DFT results

DD-r2SCANH gives PN2F5 [P1, No. 1] (pressure: 3 GPa) a theoretical energy gap of 14.3 eV.

r2SCAN+D3(BJ)-ATM predicts that ZnBeTe2 [Pmc2_1, No. 26] has a directional harmonic mean hole mass ⟨1/mh*⟩⁻¹ of 0.355 m₀.

DFT (PBEsol) predicts that In2YLaS6 [Pmn2_1, No. 31] has a cell volume per atom of 22 Å³/atom.

DFT (PBEsol) predicts that Mg3Cu2Pb [P4/mmm] has an electronic DOS in a window of about ±0.2 eV centered on the Fermi energy of 0.316 states/eV per atom.

DFT (PBEsol) predicts that PbZr3Ba4O12 [Im-3m, No. 229] has a frequency of the lowest Γ-point optical mode (negative values denote imaginary frequencies) of -43.39 cm^-1, an orientationally averaged electronic relative permittivity εr,∞ of 5.044, a n∞ (orientational average) of 2.246 and a ne − no of 0.000.

DFT (PBEsol) gives Al2GaScN4 [P3m1, No. 156] ([0001] axis strained uniaxially by +0.5%) an energy relative to the unstrained structure of 0.217 meV/atom and a σ (uniaxial, tension positive) of 1.207 GPa.

PET-OMat-S (machine-learned potential) predicts that Al5Ga2As2Sb5 [R3m, No. 160] (uniaxial strain ∥ [0001]: +2.4%, transverse dimensions constant) has an energy relative to the unstrained structure of 5.166 meV/atom and a σ (uniaxial, tension positive) of 2.405 GPa.

HISS gives ScMgSi2 [P4/mmm, No. 123] an electronic DOS in a window of about ±0.2 eV centered on the Fermi energy of 0.386 states/eV per atom, an average Fermi velocity of 7.348 10⁵ m/s, a G_Hill of 39.51 GPa, a VRH-averaged elastic modulus E of 102.9 GPa, a single-crystal elastic constant C11 of 109.9 GPa and a single-crystal elastic constant C12 of 73.21 GPa.

AFQMC gives Sr3P2 [P-3m1, No. 164] an atomization energy per atom of 3.583 eV per atom.

DFT (PBEsol) predicts that ZnMgSe2 [R3m, No. 160] has a single-crystal elastic constant C13 of 36.22 GPa, a single-crystal elastic constant C33 of 96.76 GPa, a single-crystal elastic constant C44 of 15.87 GPa, a ν (Hill average) of 0.340, a polycrystalline longitudinal sound velocity of 4.384 km s⁻¹ and a transverse elastic wave velocity in the polycrystal of 2.156 km s⁻¹.

DFT (r2SCAN) predicts that Ga2Na2OSe3 [C2, No. 5] ([010] axis strained uniaxially by +1%) (remark: without LO-TO splitting) has a top zone-centre optical mode of 625 cm^-1.

DFT-LDA predicts that Pt2HfS2Se4 [C2/m, No. 12] has a cell volume per atom of 20 Å³/atom.

r2SCAN+D3(BJ) gives YClBr2 [C2/m, No. 12] (+0.75% equibiaxial strain in (001)) a cell volume per atom of 34 Å³/atom.

PET-OMAD-S (machine-learned potential) predicts that Zn2MgSe3 [Imm2, No. 44] has a frequency of the lowest Γ-point optical mode (negative values denote imaginary frequencies) of 64.98 cm^-1, an orientation-averaged phonon thermal conductivity at 300 K of 11.68 W/(m K) and a directionally averaged lattice thermal conductivity at 300 K without isotope scattering of 12.09 W/(m K). In experiments on Zn2MgSe3 (alloy, P63mc), the thermal conductivity is 2.287 W/(m K) (295 K, photopyroelectric calorimetry).

evGW@r2SCAN predicts that Sr2SiGeO6 [P2_1, No. 4] has a theoretical energy gap of 7.3 eV.

DFT (r2SCAN) predicts that C2GeSi7 [R3m, No. 160] has an electronic DOS in a window of about ±0.2 eV centered on the Fermi energy of 0.104 states/eV per atom.

hybrid DFT (HSE06) predicts that RbYIn2F6 [R3] (at 6 GPa) has a cell volume per atom of 18 Å³/atom.

rMS-RPBEl predicts that InCu4Ca [F-43m, No. 216] has a cell volume per atom of 16 Å³/atom.

WC predicts that AlB2-type HfB2 [P6/mmm, No. 191] has a cell volume per atom of 10 Å³/atom. In experiments on it, the volume is 9.90 Å³/atom (diffraction).

DFT (r2SCAN) gives Zr2Hf2O [P4/mmm, No. 123] an E_form of -1.2 eV per atom.

AM05 predicts that Al5C3N [P6_3mc, No. 186] (-1.5% equibiaxial strain in (10-10)) has a theoretical minimum direct band gap of 1.316 eV.

hybrid DFT (HSE06) predicts that Mg2SSe [P-4m2, No. 115] (fixed Pt2SSe cell) has a theoretical minimum direct band gap of 0.653 eV.

HISS predicts that MgHgSi2As3P [P1] has a cell volume per atom of 23 Å³/atom.

DFT (r2SCAN) gives LuInRb2S4 [P2/m, No. 10] (fixed Rb2InScS4 cell) a frequency of the lowest Γ-point optical mode (negative values denote imaginary frequencies) of 59.62 cm^-1, an orientationally averaged electronic relative permittivity εr,∞ of 4.901 and a n∞ (orientational average) of 2.214.